Computed values

DFT (PBE) gives Mg5S3Se2 (space group R3m) an atomic volume of 24.5 Å³/atom.
PET-OMAD-S (machine-learned potential) predicts that In2Si2O7 (space group No. 12) has an atomic volume of 12.1 Å³/atom. Measurements on it find a volume of 11.89 Å³/atom (300 K, diffraction).
MACE-MPA-0+D3(BJ) (machine-learned potential) gives SnGeSi2O8 (space group P2/m) an atomic volume of 9.4 Å³/atom.
PBE+D3(BJ) gives Ag (space group No. 225) (under 1.5 GPa) an atomic volume of 16.6 Å³/atom. When Ag (Fm-3m) at ambient pressure is measured, the volume is 17.05 Å³/atom (293 K, diffraction).
rigid-ion Morse (force field) gives GeSi2O6 (space group C222) (+0.5% uniaxial strain along [001]) an atomic volume of 14.9 Å³/atom.
DFT (PBEsol) predicts that ScGaN2 (space group No. 156) has an atomic volume of 12.8 Å³/atom.
PET-OMat-S (machine-learned potential) gives MgCdZnO3 (space group P3m1) (-3% biaxial strain in the (0001) plane) an atomic volume of 10.7 Å³/atom.
rev-vdW-DF2 predicts that TaSi (space group No. 225) has an atomic volume of 16.9 Å³/atom.
DFT (PBE) gives Ta2VNbO10 (space group No. 38) (under 20 GPa) an atomic volume of 13.7 Å³/atom.
DFT (PBE) gives Co2PI (space group No. 187) an atomic volume of 16.0 Å³/atom.
PET-OMat-S (machine-learned potential) gives PbHf2SiO8 (space group No. 6) an atomic volume of 12.0 Å³/atom.
optB88-vdW gives WSTe (space group R3m) an atomic volume of 22.2 Å³/atom.
LAK predicts that face-centered cubic Pd has an atomic volume of 16.4 Å³/atom. Measurements on Pd (Fm-3m) find a volume of 14.71 Å³/atom (diffraction).
DFT (PBEsol) predicts that Ni2InBi (space group No. 99) (under 16 GPa) has an atomic volume of 15.4 Å³/atom.
DFT-LDA gives CdZnTe2 (space group No. 156) an atomic volume of 30.4 Å³/atom.
SevenNet-0 (machine-learned potential) predicts that In6AsPO8 (space group No. 195) has an atomic volume of 18.0 Å³/atom.